formula & space group & case & method & remark & result & experiment \\
\hline
SnB$_2$O$_3$F$_2$ & P31m, No. 157 & - & GW (G₀W₀@r2SCAN) & - & calculated band gap E$_g$ 7.3 eV & band gap 5.1 eV (powder, UV-vis reflectance) \\
dolomite-type barium titanium borate & - & - & HSE & - & net spin moment 0.0 μ_B/atom & - \\
AcAgBi$_2$ & P4/nmm, No. 129 & - & anisotropic Eliashberg theory in PBEsol & - & anisotropic Eliashberg T$_c$ 0.6 K & - \\
AgGaGeSe4 & I-4 & - & at 0 K, r2SCAN & - & largest clamped electro-optic coefficient 6.27 pm/V; largest n³r at constant strain 119.1 pm/V; best-direction ratio of clamped n³r to the dielectric constant along the field 12.16 pm/V & - \\
Ba$_2$PdPtH$_6$ & I4/mmm, No. 139 & - & HSE & - & atomic volume 14 Å^3/atom & - \\
delafossite cuprous aluminate & R$\bar{3}$m, No. 166 & temperature: 300, grain: 20 & r²SCAN & - & isotopically pure average lattice thermal conductivity at 300 K (r2SCAN, BTE) 61.71 W/mK; r2SCAN Boltzmann-equation mean phonon linewidth relative to frequency at 300 K 1.8 %; fraction of the phonon thermal conductivity carried by interband tunneling at 300 K (r2SCAN BTE) 0.0 %; proportion of heat-carrying phonon scattering due to four-phonon interactions in an r2SCAN BTE calculation at 300 K 10 % & - \\
LiAlSi$_2$O$_6$ & P2$_1$, No. 4 & - & r²SCAN & - & atomic volume 13 Å^3/atom & LiAlSi2O6 (C2/c): volume 9.73 Å³/atom (297 K, diffraction) \\
KSbCl$_4$ & P2/c, No. 13 & - & r2SCAN+rVV10 & - & atomic volume 29 Å^3/atom & - \\
TiNbSbO$_6$ & C2, No. 5 & gap: G0W0, wavelength: 589, thickness: 500 & an independent-particle absorption spectrum (r2SCAN, shifted to G0W0's gap) & - & calculated absorption onset offset E$_{onset}$ − E$_g$ 0.03 eV; refractive index at 589 nm 2.39; refractive-index anisotropy at 589 nm 0.096 & - \\
LiMg2In & Fm-3m & - & r²SCAN & - & atomic volume 21 Å^3/atom & - \\
ScTiTaO6 & P21/c & - & r²SCAN & without LO-TO splitting & ω$_{max}$(Γ) 851 cm⁻¹ & - \\
scheelite-type thallium(I) perrhenate & - & - & r2SCAN+rVV10 & - & m*$_{DOS}$,e 4.53 m_0; effective electron mass m$_n$* in the direction of lowest mass 0.94 m_0; electron effective mass in the heaviest direction 11.97 m_0; CB to CB+1 separation ΔE at the CBM k-point 0.55 eV; m*$_{DOS}$,h 4.32 m_0; minimum eigenvalue of the hole effective-mass tensor 1.22 m_0 & - \\
Li$_3$CaMg$_2$Ge$_3$ & P$\bar{4}$m2, No. 115 & - & r²SCAN & - & formation energy -0.4 eV/atom & - \\
scheelite-type CaZnF$_4$ & - & - & r²SCAN & - & clamped-ion permittivity ε$_∞$ computed with the r2SCAN functional 2.27 & - \\
LaBN$_2$ & Cmc2$_1$, No. 36 & - & r²SCAN & - & atomic volume 13 Å^3/atom & LaBN2 (P-1): volume 12.64 Å³/atom (diffraction) \\
LiSn$_2$Se$_3$ & Immm, No. 71 & - & r2SCAN+rVV10 & - & density 5.61 g/cc; formation energy with respect to competing phases 25 meV atom⁻¹; cohesive energy 3.46 eV/atom; electronic density of states at the Fermi level N(E$_F$) 0.35 per eV per atom & - \\
In$_3$NbTe$_4$ & I$\bar{4}$3m, No. 217 & - & r2SCAN+rVV10 & - & net spin moment 0.0 μ_B/atom & - \\
Bi$_4$O$_7$ & Cmcm, No. 63 & no spin & r2SCAN+rVV10 & - & formation energy -1.2 eV/atom & - \\
Tb3CuGeO7 & P63 & - & r²SCAN & - & static dielectric constant 16 & - \\
NbRuAs & Ima2, No. 46 & - & r²SCAN & - & net spin moment 0.0 μ_B/atom & - \\
SrNiGe & Pnma, No. 62 & - & r²SCAN & - & solar absorption efficiency of a flat surface 49 %; −Re(ε)/Im(ε) at a wavelength of 633 nm 0.12; reflectance (633 nm) 47 %; visible light transmission (VLT) at 10 nm film thickness 44 %; variation of reflectance R with polarisation at 633 nm 21 points; mean interband contribution to Im ε between 800 and 2500 nm 33.0 & - \\
CaSn(BO$_3$)$_2$ & R$\bar{3}$, No. 148 & - & HSE & - & calculated minimum direct energy gap 6.29 eV; density 4.15 g/cc; formation energy with respect to competing phases -13 meV atom⁻¹ & density 4.2 g/cm³ (nordenskiöldine) \\
TlInPb$_2$ & R$\bar{3}$m, No. 166 & - & GGA-PBEsol & - & electron-phonon-coupling-weighted log-average phonon energy 5.2 meV; intrinsic London penetration depth 37 nm; ξ$_{clean}$ 222 nm; superconducting gap anisotropy on the Fermi surface 33 %; twice the first moment of the Eliashberg function α²F(ω) 38 meV² & - \\
Ir2BeSi & Fm-3m & - & r²SCAN & - & atomic volume 12 Å^3/atom & - \\